First-principles data

HfSnS2Se2 (space group Pm) by rev-vdW-DF2 => volume per atom 24.7 Å³/atom
orthorhombic Nb₃Ti₂CN₄ (space group Immm), (010) surface, 4.3 Å thick layer by GGA-PBE (remark: doubtful: it includes the strain energy of another functional's geometry) => γ_surf 1.29 J/m²
Zr5C2N3 (space group C2/m) by PET-MAD-S 1.6 (machine-learned potential) => volume per atom 12.5 Å³/atom
monoclinic Sn₂Zr₂S₇Se (space group Cm), neutral Sn-on-S antisite (site 2 of 5), simulation box of 24 atoms by r²SCAN => average nearest-neighbor outward relaxation at the defect site 0.122 Å, maximum change in position of a host atom 0.430 Å
anatase IrO₂, neutral native Ir interstitial, O-rich case, periodic cell with 30 atoms by r²SCAN => formation energy 5.63 eV
AuCu3-type YIn3 (space group Pm-3m), (111) surface, 7.9 Å film by GGA-PBE (remark: doubtful: it includes the strain energy of another functional's geometry) => γ_surf 0.66 J/m²
tetragonal HgNa₂SI (space group P4/mmm) by r²SCAN (remark: doubtful: the cell and its end members may not have kept one structure) => E_mix (ref. Na₃SI and Hg₃SI, both Pm3̄m) -61.27 meV atom⁻¹
trigonal NbYBe₂Si₂ (space group P3̄m1), neutral Si-on-Nb antisite, biaxially strained by +2% in the (0001) plane (ordered-cell indices), supercell of 24 atoms, chemical potentials of the pure elements by r²SCAN (remark: doubtful: it includes the strain energy of another functional's geometry) => formation energy 3.77 eV
rhombohedral Al₂NP (space group R3m), (112̄0) surface, 10.3 Å thick layer by GGA-PBEsol => calculated E_gap 0.74 eV
trigonal SnSi₃ (space group P3m1) by GGA-PBE => a-axis lattice constant 4.056 Å, lattice parameter c 6.728 Å, D_calc 3.517 g/cm^3, average nearest-neighbour interatomic distance 2.438 Å, smallest separation between two non-hydrogen atoms 2.377 Å
rhombohedral Zn₃Cd₂O₅ (space group R3m), Al incorporated on the Zn sublattice (site 1 of 3), substitution level 1/9 by GGA-PBEsol (remark: doubtful: it includes the strain energy of another functional's geometry) => substitution energy E_sub -3.54 eV
NaFeAs (space group P4/nmm), (100) surface, 7.7 Å film by DFT-LDA (remark: doubtful) => WF 3.43 eV; vs lab value: NaFeAs (P4/nmm): work function = 2.45 eV (on the (001) face, by laser photoemission, on a cleaved crystal)
monoclinic SnHfSe₃Te (space group Cm) by PBE+D3(BJ) => volume per atom 26.7 Å³/atom
rhombohedral AlGaIn₂O₆ (space group R3), neutral Ga-site vacancy, simulation box of 40 atoms by GGA-PBE => average nearest-neighbor outward relaxation at the defect site 0.224 Å, maximum change in position of a host atom 0.343 Å
orthorhombic AuTh (space group Cmcm), neutral native Au interstitial, simulation box of 24 atoms by GGA-PBEsol => near-Fermi-level density of states (DOS, window half-width ≈ 0.4 eV) 0.894 states/eV per atom
Pb2SSe (space group P4mm) by GGA-PBEsol => a-axis lattice constant 4.248 Å, lattice parameter c 6.003 Å, D_calc 8.053 g/cm^3, average nearest-neighbour interatomic distance 2.992 Å, shortest interatomic distance d_min 2.987 Å
cubic K₂SbNbO₆ (space group Fm3̄m) by GGA-PBE => formation energy from the elements -2.06 eV per atom
monoclinic SnZrS₂Se₂ (space group P2/m), isolated sheet, thickness of 2 layers by GGA-PBEsol => WF 6.14 eV
tetragonal HgPt₂Fe (space group P4/mmm), (110) surface, 8.1 Å thick layer by DFT-LDA => net spin moment 0.92 μB per atom
hexagonal VSSe (space group P6₃mc), isolated sheet, thickness of 3 layers by PBE+D3(BJ) => cleaving energy 0.63 J/m²
rhombohedral Ga₂In₂AsSb₃ (space group R3m), neutral As-on-In antisite (site 2 of 2), supercell size: 32 atoms, reference: pure elements by PET-OMAD-S (machine-learned potential) => formation energy 0.88 eV
CrO3 (space group Ama2), Nb substituting for Cr, 1 in 8 by PBE+D3(BJ) => calculated largest energy gap near the Fermi level 1.280 eV, calculated HOMO-LUMO gap 0.682 eV; vs lab value: undoped CrO3 (Ama2): optical gap = 2.0 eV (crystalline)
tetragonal Be₄CdSe₅ (space group I4̄m2), (100) surface, 5.6 Å thick layer by GGA-PBEsol => average nearest-neighbour interatomic distance 2.234 Å, geometric slab thickness excluding atomic radii 4.379 Å, shortest interatomic distance d_min 2.173 Å
trigonal ZrHf₂C₃ (space group P3̄m1), P incorporated on the C sublattice (next to 3 Hf and 3 Zr), substitution level 1/12 by GGA-PBE => near-Fermi-level density of states (DOS, window half-width ≈ 0.4 eV) 0.165 states/eV per atom
tetragonal KCsH₂F₄ (space group I422) by DFT-LDA => hole effective mass mh* harmonically averaged over directions 2.209 m₀, Γ-point frequency of the computational cell's topmost phonon branch 1744 cm⁻¹
orthorhombic MgSiO₃ (space group Pnma), (001) surface, 4.8 Å thick layer by GGA-PBE => average nearest-neighbour interatomic distance 1.783 Å, geometric slab thickness excluding atomic radii 4.110 Å, shortest interatomic distance d_min 1.661 Å
tetragonal Mn₂Sb (space group P4/nmm), (100) surface, 9.7 Å thick layer by GGA-PBEsol (remark: not the ground state; doubtful: the cells may differ in a second way, such as a distortion that only some of them made, so their differences needn't come from the stated change) => γ_surf 1.54 J/m²
trigonal HgCd₂SeTe₂ (space group P3m1), (112̄0) surface, 9.0 Å thick layer by GGA-PBEsol => γ_surf 0.22 J/m²
monoclinic In₃AsSb₂ (space group Cm), neutral Sb-on-As antisite, supercell size: 30 atoms, reference: pure elements by GGA-PBE => formation energy 0.24 eV
tetragonal TiZrO₄ (space group I4̄m2), (100) surface, 7.8 Å thick layer by r2SCAN+D3(BJ) => electron affinity χ 3.61 eV
orthorhombic SnHfO₄ (space group Pmma), N incorporated on the O sublattice (next to 1 Hf and 1 Sn), N doping level: 12.5% by DFT-LDA (remark: doubtful) => calculated largest energy gap near the Fermi level 1.559 eV
ZrTiNbN3 (space group Imm2), (010) surface, 6.6 Å film by GGA-PBEsol => near-Fermi-level density of states (DOS, window half-width ≈ 0.2 eV) 0.389 states/eV per atom